Simulation summary

Zn16ReP7N24 in #6; r2SCANh; formation energy -0.49 eV/atom
Ba9Ga8C48 in #187; r2SCAN+rVV10; formation energy -0.19 eV/atom
CsSi3P2 in #12; r2SCAN+rVV10; formation energy -0.33 eV/atom
Zr36Ni11BiN12 in #25; r2SCAN; formation energy -0.96 eV/atom
PrNi9In2 in #127; r2SCAN; formation energy -0.19 eV/atom
BaCaMg2Nb2N6 in #59; r2SCAN; formation energy -1.23 eV/atom
orthorhombic LaCrO3; r2SCAN; formation energy -3.19 eV/atom [lab value: formation enthalpy -3.184 eV/atom (298.15 K, from solid-state cell emf measured at 875-1175 K)]
Hf3TaC4 in #221; r2SCAN; formation energy -1.01 eV/atom
Al16P8I13Br11 in P1; r2SCAN; formation energy -0.86 eV/atom
ErVO4 in I41/a; r2SCAN; formation energy -3.30 eV/atom
K2BaGe4B14N14 in P1; r2SCAN; formation energy -1.15 eV/atom
W4GeSi7 in #99; r2SCAN; formation energy -0.24 eV/atom
TiNbAu in P4/nmm; rev-vdW-DF2; formation energy -0.31 eV/atom
Fe6SnSb3 in #176; r2SCAN; formation energy 0.19 eV/atom
LiY7Ni7TiF40 in #1; HSE06; formation energy -3.47 eV/atom
LaGaAs2 in #62; HSE06; formation energy -0.96 eV/atom
Zn2AuAlS4 in #166; r2SCAN; formation energy -0.89 eV/atom
AgCuGeS3 in #9; r2SCAN+rVV10; formation energy -0.34 eV/atom
LaTi3TaN5 in #59; PBEsol; formation energy -1.66 eV/atom
Nb2SiS6 in #164; r2SCAN+rVV10; formation energy -1.03 eV/atom
K3Ta2As4O12Cl in #147; r2SCAN; formation energy -2.04 eV/atom
Ni2SiP in #11; r2SCAN; formation energy -0.43 eV/atom
RbTe3 in Cmcm; r2SCAN+rVV10; formation energy -0.45 eV/atom
BaTh3RuS3 in #123; r2SCAN+rVV10; formation energy -1.64 eV/atom